LAK run on tetragonal Li4ZrTiSi2O10 (space group #99), +2.4% biaxial (001) strain at constant perpendicular cell length finished: CBM effective mass = 2.82 m_0
LAK run on orthorhombic manganese silicon nitride (space group #33), -1% (010) biaxial strain finished: highest spin magnetic moment among all atomic sites = 4.285 μ_B
SevenNet-l3i5 (machine-learned potential) run on InGa3O6 (space group R3) finished: average volume per atom = 10.8 Å3/atom
PBE run on orthorhombic barium iodide (space group #62) finished: theoretical density = 4.923 g/cc, mean nearest-neighbour distance = 3.543 Å, unit-cell parameter a = 8.971 Å, b lattice parameter = 5.428 Å, lattice parameter c = 10.84 Å, mean first-shell distance ⟨R⟩ for the I site = 3.576 Å; vs experiment: density 5.15 g/cm³ (printed as specific gravity), a = 8.922, b = 5.304, c = 10.695 Å (quoted from Brackett et al., on the paper's own axes)
PBEsol run on β-Si3N4 (space group P63/m), at 15 GPa finished: theoretical bandgap energy = 4.34 eV; vs experiment: Si3N4 (amorphous) at ambient pressure: band gap 5.0 eV (stoichiometric)
LDA run on monoclinic Ti2Ni2GeSi3 (space group #6), +3% biaxial (001) strain at constant perpendicular cell length finished: N(E) within ~0.2 eV of E_F = 0.627 states/eV per atom, E(ε) − E(0) = 23.48 meV per atom, mean in-plane stress σ_∥ (positive = tensile) = 8.780 GPa
PBE+D3(BJ) run on Zn2PCl (space group P3m1), -3.6% biaxial strain in the (0001) plane finished: E(ε) − E(0) = 26.59 meV per atom, mean in-plane stress σ_∥ (positive = tensile) = -5.631 GPa
PBEsol run on kappa-Hf9W4S, +2% (0001) biaxial strain finished: unit-cell parameter a = 8.756 Å, lattice parameter c = 8.357 Å, theoretical density = 14.21 g/cc, mean nearest-neighbour distance = 2.721 Å, shortest center-to-vertex distance in the Hf coordination polyhedron = 2.656 Å, longest Hf bond length in the first coordination shell = 3.264 Å